Simulation summary

Task: estimate the optB88-vdW result for a neutral Sb interstitial in Sn3Sb4 (space group P-43m) (28-atom cell).
Answer: calculated gap between filled and empty levels 0.000 eV

Q: What does PBEsol give for the SnLiBr3(11-20) surface (space group R3c, #161) (7.2 Å thick film)?
A: The surface energy is 0.15 J/m2.

Task: estimate the rev-vdW-DF2 result for a sheet of VSnS2Se2 (space group Pm) (2 layers) (remark: doubtful).
Answer: spin polarisation near the Fermi level 44.65 %

Task: estimate the HSE06 result for the RhLaSi2(100) surface (space group P2_1/m, #11) (8.8 Å thick film) (remark: doubtful: it includes the strain energy of another functional's geometry).
Answer: surface energy 1.33 J/m2

Task: estimate the r2SCAN+rVV10 result for neutral V_Ba (next to 9 O) in CrBa2O3F (space group P4/nmm, #129) (simulation box of 28 atoms).
Answer: net spin moment of the cell 10 μB and largest spin moment on one atom 2.402 μB

Q: What does LDA give for Ba substituting for Rb (next to 3 Bi and 6 K) in Rb2K4SbBi (space group P-6m2) (1 in 6) (remark: doubtful: the moment doesn't fit the electron count, so bands are partly filled on this k-mesh)?
A: The net spin moment of the cell is 0.705 μB and the largest spin moment on one atom is 0.025 μB.

Q: What does HSE06 give for In_Ag (site 1 of 2) in silver tetrathiophosphate (space group Pmn2_1, #31) (on 1 of 12 sublattice sites)?
A: The calculated widest gap near the Fermi level is 2.386 eV and the calculated gap between filled and empty levels is 2.386 eV.
In the lab, undoped Ag3PS4 (Pmn21) shows a band gap of 2.43 eV (powder, diffuse reflectance).

Q: What does DD-r2SCANH+SOC give for neutral Sn_Si (next to 1 Ge, 2 Si and 1 Sn) in ordered Si0.5Ge0.4Sn0.1 (space group C2, #5) (simulation box of 40 atoms)?
A: The calculated widest gap near the Fermi level is 0.811 eV and the calculated gap between filled and empty levels is 0.811 eV.

Q: What does MACE-MPA-0 (machine-learned potential) give for the NpAsTe(100) surface (space group P4/nmm, #129) (4.1 Å thick film)?
A: The surface energy is 0.56 J/m2.

Task: estimate the revTPSS result for Ga2VPO8 (space group P-4) (remark: doubtful).
Answer: hole mass (harmonic mean over directions) 8.225 m_e

Q: What does HISS give for the (100) surface of Fe8Al2Si (space group C2/m) (10.0 Å film) (remark: doubtful: it includes the strain energy of another functional's geometry)?
A: The surface energy is 1.33 J/m2.

Q: What does PBEsol give for Ge_In in InCo4Se8 (space group F-43m, #216) (on 1 of 4 sublattice sites)?
A: The substitution energy is 0.03 eV.

Q: What does r2SCAN+D3(BJ) give for a neutral Cd vacancy (site 1 of 2) in Mg2Cd3S5 (space group Imm2) (30-atom cell) (remark: doubtful: the moment doesn't fit the electron count, so bands are partly filled on this k-mesh)?
A: The calculated widest gap near the Fermi level is 2.159 eV and the calculated gap between filled and empty levels is 0.000 eV.

Task: estimate the PBEsol+DMFT result for a (110)-oriented film of CoRh (thickness ≈ 9 Å, indexed as {100} in the underlying cubic cell).
Answer: largest lasting moment of a d shell in the paramagnet 1.339 μB, largest instantaneous moment of a d shell 1.835 μB and mass enhancement of the quasiparticles 2.410

Task: estimate the r2SCAN result for an atomically thin sheet of ordered PtSe1.5Te0.5 (space group C2/m, #12) (2L).
Answer: electron affinity 4.58 eV

Q: What does vdW-DF give for Pb_Pd in palladium diselenide (space group Pa-3, #205) (on 1 of 8 sublattice sites)?
A: The density of states within about 0.4 eV of the Fermi level is 0.541 states/eV per atom.

Task: estimate the r2SCAN+SOC result for the ZnMg2Ba3(110) surface (space group P4/mmm, #123) (11.6 Å thick film).
Answer: work function 2.44 eV

Q: What does PBEsol give for Mo substituting for Cr in LaCr2Si2C (space group P4/mmm) (1 in 8)?
A: The density of states within about 0.4 eV of the Fermi level is 0.707 states/eV per atom, the spin polarisation near the Fermi level is 3.39 %, the net spin moment of the cell is 1.496 μB and the largest spin moment on one atom is 0.433 μB.

Q: What does r2SCAN give for ordered Cs0.5Rb1.5TlCl5 (space group Pmm2, #25)?
A: The formation energy is -1.58 eV/atom.

Task: estimate the MACE-MPA-0 (machine-learned potential) result for the TbNaSe2(11-20) surface (space group R-3m, #166) (8.2 Å thick film).
Answer: surface energy 0.65 J/m2

Task: estimate the HSE06+D3 result for a sheet of HfZrS2Se2 (space group P21/m) (1 layer).
Answer: mean distance to the nearest neighbour 2.580 Å, height between the outermost atoms 3.183 Å, lattice constant a 3.704 Å and lattice constant b 6.408 Å

Task: estimate the LDA result for the (111) surface of Se (space group Pm-3m) (6.4 Å film).
Answer: calculated band gap 0.00 eV
In experiments on bulk Se (P3121), the band gap is 1.8 eV (298 K).

Task: estimate the r2SCAN result for the Ti3AsSe3(10-10) surface (space group P6_3/m, #176) (8.5 Å thick film).
Answer: surface energy 0.99 J/m2

Task: estimate the LDA result for the CuNi2Co(100) surface (space group I4/mmm, #139) (5.2 Å thick film).
Answer: calculated band gap 0.00 eV